Within r²SCAN+D3(BJ), NiPtSe₄ (P2/m, No. 10) is found to have a calculated density of 8.164 g cm⁻³, a mean nearest-neighbour (NN) spacing of 2.425 Å, a cell length a of 5.034 Å, a unit cell dimension b of 3.644 Å, a cell parameter along the c axis of 6.317 Å and a lattice parameter β (conventional cell) of 90.04 degrees.
magnesium carbonate (MgCO₃) (P321, No. 150) (+1% uniaxial strain along [0001]) was studied in B1WC, where its calculated Eg (direct) equals 6.896 eV.
Within WC, Cd₆S₅Se (P6̄2m, No. 189) (remark: doubtful) is found to have a hole effective mass (harmonic mean over directions) of 0.456 mₑ.
BaZrCu (P4/nmm) was studied in HSE, where its calculated band gap equals 0.0 eV.
Within GGA-PBEsol, In3GaP3As (Amm2) is found to have a calculated Eg (direct) of 0.393 eV.
Within MS-PBEl, chalcopyrite copper gallium sulfide (I4̄2d, No. 122) (-0.75% biaxial strain in the (001) plane) is found to have an energy difference ΔE with respect to the unstrained lattice of 0.750 meV atom⁻¹ and a half-trace of the in-plane stress tensor (compression negative) of -0.583 GPa.
Within r²SCAN, Al₂As₂GaP (I4̄m2, No. 119) is found to have a formation energy per atom of -0.6 eV/atom.
AlCTi₂ (R3̄m, No. 166) was studied in HSE, where its atomic volume equals 14 Å³ per atom.
Within PET-OMAD-S (machine-learned potential), AlB₃Ga₃N₇ (R3m, No. 160) is found to have a Voigt–Reuss–Hill shear modulus of 116.6 GPa, a modulus of elasticity (Hill average) of 299.8 GPa, a stiffness matrix element C11 of 354.4 GPa, a stiffness matrix element C12 of 181.7 GPa, a stiffness matrix element C13 of 112.6 GPa and a stiffness matrix element C33 of 596.9 GPa.
Mg3Cu3S4Te2 (P3m1) (at 1 GPa) was studied in r²SCAN (remark: without LO-TO splitting), where its highest optical phonon frequency at Γ equals 408 cm^-1.
Within HSE, NbIr2Cu (P4/mmm) is found to have a θD from elastic constants of 387.0 K.
Within DFT-LDA, GeSn (F4̄3m, No. 216) is found to have an atomic volume of 27 Å³ per atom.
Li₂Nb₂OSe₃ (P3m1, No. 156) was studied in HSE (remark: without LO-TO splitting), where its highest optical phonon frequency at Γ equals 502 cm^-1.
Ag₂Ba₂F₂SeTe (P4mm, No. 99) (-1.5% biaxial strain in the (100) plane) was studied in GGA-PBEsol, where its atomic volume equals 22 Å³ per atom.
Within HSE, AgInGa4S4Se4 (P-42m) (+2.25% shear strain between [110] and [001]) is found to have a calculated Eg (direct) of 1.673 eV, an energy difference ΔE with respect to the unstrained lattice of 0.734 meV atom⁻¹ and a shearing stress (τ) of 0.424 GPa.
Within rVV10, PdSTaTe₃ (P3m1, No. 156) is found to have a stiffness matrix element C33 of 40.31 GPa, a stiffness matrix element C44 of 10.67 GPa and a Poisson's ratio νH in the Hill approximation of 0.307.
Within GGA-PBEsol, MgTi₂ (Cmcm, No. 63) (remark: without LO-TO splitting) is found to have a highest optical phonon frequency at Γ of 304 cm^-1.
Within r²SCAN, Co₂LaMgP₂ (P3̄m1, No. 164) is found to have a DOS near EF (about ±0.2 eV) of 0.547 states/eV per atom.
Within rVV10, CNH₆F (R3m, No. 160) (+1.5% biaxial strain in the (0001) plane, other dimensions held) (remark: without LO-TO splitting) is found to have a highest optical phonon frequency at Γ of 3047 cm^-1.
Within GGA-PBEsol, orthorhombic lanthanum tantalate is found to have a low-frequency dielectric constant of 46. In the lab, LaTaO4 (monoclinic P21/c) shows a static permittivity of 21.2 (ceramic, 300 K, infrared reflectivity fit).
Within r²SCAN, HgMg₂Se₆Zn₃ (P3m1, No. 156) is found to have a formation energy per atom of -0.9 eV/atom.
CdScAsSe (R3m) was studied in r²SCAN, where its atomic volume equals 29 Å³ per atom.
Within r²SCAN+D4, AlCaGa₃ (I4mm, No. 107) is found to have a DOS near EF (about ±0.2 eV) of 0.171 states/eV per atom.
Within r²SCAN, Mg3SeS2 (Cmcm) is found to have an atomic volume of 19 Å³ per atom.